First-principles data

KLaP2Se6 (P21); r2SCAN+rVV10; net magnetic moment μ: 0.00 μB/atom
Be<sub>2</sub>Fe (Fd-3m); GGA-PBE; ΔE<sub>f</sub>: -0.27 eV atom⁻¹
C<sub>2</sub>K<sub>2</sub>O<sub>4</sub> (Pbam); r²SCAN; ΔE<sub>f</sub>: -1.68 eV atom⁻¹; vs experiment: formation enthalpy = -1347 kJ/mol (powder, 298.15 K, solution calorimetry)
I<sub>6</sub>MnRb<sub>2</sub> (I4/m); r2SCAN+rVV10; ΔE<sub>f</sub>: -1.02 eV atom⁻¹
BF<sub>4</sub>Li (I-4); HSE; calculated band gap: 10.26 eV
ISe<sub>2</sub>Tl<sub>5</sub> (I4/mcm); r²SCAN; clamped-ion permittivity ε<sub>∞</sub> computed with the r2SCAN functional: 11.18
FeH<sub>6</sub>MgNa<sub>2</sub> (P-3m1); HSE; calculated band gap: 3.40 eV
CsCl-type FTl; HSE; calculated E<sub>g</sub>^dir: 2.92 eV; ρ: 9.37 g/cm^3; energy relative to competing phases: 146 meV per atom; vs experiment: FTl (Pbcm): density = 8.23 g/cm³ (277 K)
CaMgN<sub>4</sub>Zn<sub>4</sub> (P-3m1); HSE; net magnetic moment μ: 0.00 μB/atom
LiAgF4 (C2/m); r²SCAN; ρ: 4.32 g/cm^3; energy relative to competing phases: 10 meV per atom; atomization energy per atom: 3.21 eV atom⁻¹
C<sub>2</sub>CsN<sub>3</sub> (P1); HSE; calculated band gap: 3.87 eV
CuKSc<sub>2</sub>Se<sub>4</sub> (Cmcm); r2SCAN+rVV10; ρ: 4.66 g/cm^3; atomization energy per atom: 4.62 eV atom⁻¹
Li2BaSrBi2 (P-3m1); r²SCAN; calculated band gap: 0.90 eV
B<sub>9</sub>ClO<sub>13</sub> (P2<sub>1</sub>); r2SCAN+rVV10; ΔE<sub>f</sub>: -2.47 eV atom⁻¹
Be<sub>4</sub>FeGa (F-43m); PBEsol+DMFT at 600 K with a fixed double counting, paramagnetic; E<sub>g</sub> (DMFT, paramagnetic): 0.0 eV; mass renormalisation factor within DMFT: 1.5; γ per formula unit (DMFT): 13.5 mJ/(mol K²); maximum instantaneous local moment along a single axis (DMFT): 1.70 μ_B; largest long-lived local moment along one axis in paramagnetic DMFT: 0.5 μ_B
KNbO<sub>6</sub>W (Imma); r²SCAN; ΔE<sub>f</sub>: -2.58 eV atom⁻¹